DFT results

Task: estimate the r2SCAN result for hcp Rh in P6_3/mmc, no. 194.
Answer: elastic constant C33 477.5 GPa, elastic constant C44 76.92 GPa, Poisson's ratio (Hill average) 0.327, longitudinal speed of sound in a polycrystal 5.892 km/s, transverse speed of sound in a polycrystal 2.989 km/s and elastic Debye temperature 415.6 K
Measurements on Rh (Fm-3m) find a longitudinal speed of sound of 6 km/s (polycrystal), a transverse speed of sound of 3470 m/s and a Debye temperature of 528.6 K (polycrystal, calorimetric, adiabatic calorimetry at 1.4-4.2 K). Measurements on Rh (fcc, Fm-3m) find a Poisson's ratio of 0.26.

Q: What does PBEsol give for Y2AlN3 in P63mc (on the lattice of In2AlN3)?
A: The elastic constant C33 is 264.5 GPa and the elastic constant C44 is 3.37 GPa.

Q: What does PBEsol give for trigonal Cd3 Se1 Te2 in P-3m1, no. 164?
A: The elastic constant C33 is 88.04 GPa, the elastic constant C44 is 31.83 GPa, the Poisson's ratio (Hill average) is 0.321, the longitudinal speed of sound in a polycrystal is 3.588 km/s, the transverse speed of sound in a polycrystal is 1.841 km/s and the elastic Debye temperature is 208.7 K.

Q: What does r2SCAN+rVV10+SOC give for CaCdPF in P4/nmm?
A: The elastic constant C33 is 88.36 GPa, the elastic constant C44 is 23.85 GPa, the Poisson's ratio (Hill average) is 0.302, the longitudinal speed of sound in a polycrystal is 4.779 km/s, the transverse speed of sound in a polycrystal is 2.547 km/s and the elastic Debye temperature is 322.4 K.

Task: estimate the PBE result for tetragonal Al1 Ba2 Nb1 O6 in P4/mmm, no. 123.
Answer: elastic constant C33 207.6 GPa and elastic constant C44 115.8 GPa

Q: What does PBEsol give for trigonal As2 O6 Pb1 in P-31m, no. 162?
A: The elastic constant C33 is 149.2 GPa, the elastic constant C44 is 45.99 GPa, the Poisson's ratio (Hill average) is 0.297, the longitudinal speed of sound in a polycrystal is 5.564 km/s, the transverse speed of sound in a polycrystal is 2.991 km/s and the elastic Debye temperature is 425.2 K.

Q: What does PBE give for tetragonal Ge1 O4 Si1 in I-4, no. 82?
A: The elastic constant C33 is 66.51 GPa, the elastic constant C44 is 23.94 GPa, the Poisson's ratio (Hill average) is 0.166, the longitudinal speed of sound in a polycrystal is 4.617 km/s, the transverse speed of sound in a polycrystal is 2.921 km/s and the elastic Debye temperature is 380.4 K.

Task: estimate the PBEsol result for hexagonal Ge1 Si1 in P6_3/mmc, no. 194 (on the lattice of SiSn).
Answer: elastic constant C33 48.14 GPa, elastic constant C44 15.08 GPa, Poisson's ratio (Hill average) 0.240, longitudinal speed of sound in a polycrystal 3.454 km/s, transverse speed of sound in a polycrystal 2.020 km/s and elastic Debye temperature 238.2 K

Q: What does PBEsol give for NbP in P-6m2?
A: The elastic constant C33 is 414.1 GPa and the elastic constant C44 is 199.7 GPa.

Task: estimate the RPBE+D3 result for trigonal S in P3_121, no. 152 (remark: doubtful: it relaxed to a cell whose proportions differ from the given one's by over 8%).
Answer: elastic constant C33 112.8 GPa, elastic constant C44 6.73 GPa, Poisson's ratio (Hill average) 0.251, longitudinal speed of sound in a polycrystal 3.465 km/s, transverse speed of sound in a polycrystal 1.999 km/s and elastic Debye temperature 220.7 K
As measured, S (amorphous, glassy) has a Poisson's ratio of 0.379 (273 K). As measured, S (α, Fddd) has a Debye temperature of 250 K.

Task: estimate the rev-vdW-DF2 result for trigonal S1 Se1 Si1 in P3m1, no. 156.
Answer: elastic constant C33 35.23 GPa and elastic constant C44 10.81 GPa

Q: What does PBE+D3(BJ) give for hexagonal Mo1 Se4 Ta1 in P-6m2, no. 187?
A: The elastic constant C33 is 48.55 GPa, the elastic constant C44 is 19.48 GPa and the Poisson's ratio (Hill average) is 0.231.

Q: What does r2SCAN give for rhombohedral O3 Se1 Sn2 in R-3m, no. 166?
A: The elastic constant C33 is 172.6 GPa, the elastic constant C44 is 50.70 GPa, the Poisson's ratio (Hill average) is 0.262, the longitudinal speed of sound in a polycrystal is 5.001 km/s, the transverse speed of sound in a polycrystal is 2.841 km/s and the elastic Debye temperature is 365.0 K.

Task: estimate the PBEsol result for TaSe4 in P4/mcc.
Answer: elastic constant C33 139.1 GPa, elastic constant C44 26.55 GPa, Poisson's ratio (Hill average) 0.227, longitudinal speed of sound in a polycrystal 3.742 km/s, transverse speed of sound in a polycrystal 2.225 km/s and elastic Debye temperature 261.2 K

Task: estimate the r2SCAN result for trigonal Al1 As3 In2 in P3m1, no. 156.
Answer: elastic constant C33 124.3 GPa, elastic constant C44 29.05 GPa, Poisson's ratio (Hill average) 0.276, Vickers hardness (empirical estimate) 5.015 GPa, longitudinal speed of sound in a polycrystal 4.623 km/s and transverse speed of sound in a polycrystal 2.571 km/s

Q: What does PBEsol give for WZ InP?
A: The elastic constant C33 is 130.5 GPa, the elastic constant C44 is 26.35 GPa, the Poisson's ratio (Hill average) is 0.295, the Vickers hardness (empirical estimate) is 4.803 GPa, the longitudinal speed of sound in a polycrystal is 4.781 km/s and the transverse speed of sound in a polycrystal is 2.579 km/s.
When InP (F-43m) is measured, the Poisson's ratio is 0.36 and the longitudinal speed of sound is 5.16 km/s. When InP (zinc blende, F-43m) is measured, the microindentation hardness is 430 kgf/mm² (20 g load, PMT-3 microhardness tester). When InP (zincblende, F-43m) is measured, the transverse speed of sound is 3.1 km/s (300 K).

Task: estimate the PBE result for O1 Zn1.
Answer: elastic constant C33 196.6 GPa and elastic constant C44 36.90 GPa
When O1 Zn1 (P63mc) is measured, the C33 is 218 GPa (zincite, single crystal, 298 K) and the C44 is 42.3 GPa (single crystal).

Q: What does PBE+D3(BJ) give for wurtzite CdSe in P63mc?
A: The elastic constant C33 is 80.33 GPa, the elastic constant C44 is 11.67 GPa, the Poisson's ratio (Hill average) is 0.376, the longitudinal speed of sound in a polycrystal is 3.506 km/s, the transverse speed of sound in a polycrystal is 1.562 km/s and the elastic Debye temperature is 171.9 K.
When CdSe (P63mc) is measured, the C33 is 84.3 GPa (hexagonal, single crystal, 298 K), the C44 is 13.17 GPa (hexagonal), the Poisson's ratio is 0.37, the longitudinal speed of sound is 3.63 km/s, the transverse speed of sound is 1.59 km/s and the Debye temperature is 181 K.

Q: What does PBEsol give for tetragonal Sb1 Se1 Th1 in P4/nmm, no. 129?
A: The elastic constant C33 is 155.1 GPa, the elastic constant C44 is 38.26 GPa, the Poisson's ratio (Hill average) is 0.301, the longitudinal speed of sound in a polycrystal is 3.902 km/s, the transverse speed of sound in a polycrystal is 2.082 km/s and the elastic Debye temperature is 234.4 K.

Q: What does PBEsol give for tetragonal Li1 Nb1 O3 in P4mm, no. 99?
A: The elastic constant C33 is 150.4 GPa and the elastic constant C44 is 37.87 GPa.

Task: estimate the PBE result for trigonal Al1 Cu2 Ga1 O4 in P-3m1, no. 164.
Answer: elastic constant C33 485.7 GPa, elastic constant C44 33.82 GPa, Poisson's ratio (Hill average) 0.313, longitudinal speed of sound in a polycrystal 6.726 km/s, transverse speed of sound in a polycrystal 3.510 km/s and elastic Debye temperature 528.2 K

Q: What does PBE give for tetragonal Cd1 Hg1 S2 in P-4m2, no. 115?
A: The elastic constant C33 is 63.36 GPa and the elastic constant C44 is 24.68 GPa.

Task: estimate the PBE result for Mg6Zn2PN in P4/mmm (on the lattice of Mg6Zn2BN).
Answer: elastic constant C33 157.9 GPa and elastic constant C44 25.23 GPa

Task: estimate the PBE result for rhombohedral Al1 N4 Sc3 in R-3m, no. 166.
Answer: elastic constant C33 451.1 GPa, elastic constant C44 135.8 GPa, Poisson's ratio (Hill average) 0.218, longitudinal speed of sound in a polycrystal 9.763 km/s, transverse speed of sound in a polycrystal 5.865 km/s and elastic Debye temperature 874.6 K

Task: estimate the rVV10 result for MoTaS4 in P-6m2.
Answer: elastic constant C33 58.93 GPa, elastic constant C44 9.38 GPa and Poisson's ratio (Hill average) 0.276

Q: What does PBE+D3(BJ) give for trigonal Hf1 Se4 Ti1 in P-3m1, no. 164 (on the lattice of HfTiS4)?
A: The elastic constant C33 is 139.6 GPa, the elastic constant C44 is 42.14 GPa and the Poisson's ratio (Hill average) is 0.244.

Q: What does PBEsol give for wurtzite BeO in P63mc?
A: The elastic constant C33 is 474.2 GPa and the elastic constant C44 is 137.0 GPa.
In experiments on BeO (P63mc), the C33 is 491.6 GPa (wurtzite, single crystal, 298 K, adiabatic) and the C44 is 153 GPa (bromellite).

Q: What does r2SCAN give for trigonal Ga3 In1 P4 in P3m1, no. 156?
A: The elastic constant C33 is 184.4 GPa, the elastic constant C44 is 39.69 GPa, the Poisson's ratio (Hill average) is 0.248, the Vickers hardness (empirical estimate) is 7.364 GPa, the longitudinal speed of sound in a polycrystal is 5.814 km/s and the transverse speed of sound in a polycrystal is 3.365 km/s.

Task: estimate the PBE+D3(BJ) result for trigonal I3 Sc1 in P-31m, no. 162.
Answer: elastic constant C33 22.18 GPa, elastic constant C44 5.28 GPa and Poisson's ratio (Hill average) 0.226

Task: estimate the PBEsol result for hexagonal Al1 C1 Nb1 Ti1 in P-6m2, no. 187.
Answer: elastic constant C33 285.2 GPa, elastic constant C44 132.3 GPa, Poisson's ratio (Hill average) 0.214, longitudinal speed of sound in a polycrystal 7.814 km/s, transverse speed of sound in a polycrystal 4.715 km/s and elastic Debye temperature 645.3 K

Q: What does PBEsol give for hexagonal F6 Rb2 Th1 in P-62m, no. 189 (on the lattice of K2ThF6)?
A: The elastic constant C33 is 151.3 GPa, the elastic constant C44 is 22.95 GPa, the Poisson's ratio (Hill average) is 0.345, the longitudinal speed of sound in a polycrystal is 4.130 km/s, the transverse speed of sound in a polycrystal is 2.007 km/s and the elastic Debye temperature is 268.1 K.

Q: What does LDA give for trigonal Cd2 S1 Se1 in P3m1, no. 156?
A: The elastic constant C33 is 95.96 GPa, the elastic constant C44 is 13.23 GPa, the Poisson's ratio (Hill average) is 0.385, the longitudinal speed of sound in a polycrystal is 3.960 km/s, the transverse speed of sound in a polycrystal is 1.710 km/s and the elastic Debye temperature is 194.8 K.